First-principles data

Crystal & Space group & Theory & Bulk modulus [GPa] & observed \\
\hline
perovskite KCoF3 & Pm-3m & r2SCAN+U, Reuss's bound at 300 K & 77 & bulk modulus = 78.7 GPa (adiabatic) \\
aluminum antimonide & - & r2SCAN+D3 & 58 & bulk modulus = 58.2 GPa \\
β-Ga2O3 & C2/m & r2SCAN+D3 & 185 & bulk modulus = 202 GPa (β) \\
Bi2ZnB2O7 & Pba2 & B3LYP & 87 & - \\
c-boron nitride & - & optB86b-vdW & 375 & bulk modulus = 387 GPa (cubic) \\
zinc selenide & - & vdW-DF3-opt2 & 60 & bulk modulus = 62.4 GPa (zincblende) \\
CsCl-type thallium(I) chloride & - & SCAN & 29 & bulk modulus = 23.6 GPa (cubic, single crystal, 293 K, from single-crystal elastic constants) \\
dinickel silicide & Pnma & HSE06+D3 & 232 & bulk modulus = 147 GPa (orthorhombic Pbnm, x-ray diffraction) \\
tetragonal tungsten disilicide & I4/mmm & BLYP & 184 & bulk modulus = 222 GPa \\
CaCu5-type lanthanum pentanickel & P6/mmm & B3LYP & 116 & bulk modulus = 126.8 GPa (single crystal) \\
yttrium barium copper oxide & Pmmm & PBEsol, Reuss's bound at 300 K, on the crystal relaxed again in that & 114 & bulk modulus = 125 GPa (adiabatic; optimal oxygen content, O7-δ) \\
rock-salt CaTe & Fm-3m & r²SCAN & 40 & bulk modulus = 42 GPa (rock-salt) \\